| Formula | Space group | Case | Functional | Result | experiment |
|---|---|---|---|---|---|
| L12 NbRh3 | - | species: B Ge Re Ru Si Sn | r2SCAN meta-GGA | energy given off on taking up solid Ru 0 eV per Ru atom; mass that the first step takes up as Ru 0.0 %; energy given off on taking up solid Si 1.43 eV per Si atom; mass that the first step takes up as Si 11.7 %; energy given off on taking up solid Sn 0.45 eV per Sn atom; mass that the first step takes up as Sn 88.7 % | - |
| monoclinic vanadium pentoxide | C2/m, No. 12 | - | r²SCAN+U+rVV10 | formation energy -2.22 eV/atom | V2O5 (Pmmn): formation enthalpy -1551.3 kJ/mol, or -2.2969 eV/atom (298 K) |
| BiNbO4 | P21 | - | r2SCAN meta-GGA | volume 18.9 Å³/atom | BiNbO4 (P-1): volume 13.55 Å³/atom (diffraction) |
| alpha-aluminum phosphate | - | - | a fit to the RPA's screening (on r²SCAN's bands) | inverse range of the screening 1.38 Å⁻¹ | - |
| orthorhombic Sc2ZrFe3Ge3 | Pnma, No. 62 | - | DFT (PBEsol) | shear modulus 72 GPa; Young's modulus 186 GPa | - |
| Bi2CuCoO6 | P1 | - | HSE06+D3 | largest atomic moment 1.08 μB; magnetisation 0.00 T; lead of parallel spins over the best other order -3 meV per magnetic atom | - |
| Sn2OS3 | P21/m | - | r²SCAN+rVV10 | volume 21.2 Å³/atom | - |
| triclinic trivanadium heptoxide | P1, No. 1 | - | r2SCAN meta-GGA | density 3.93 g/cm³; cohesive energy 5.86 eV/atom | V3O7 (C2/c): density 3.61 g/cm³ |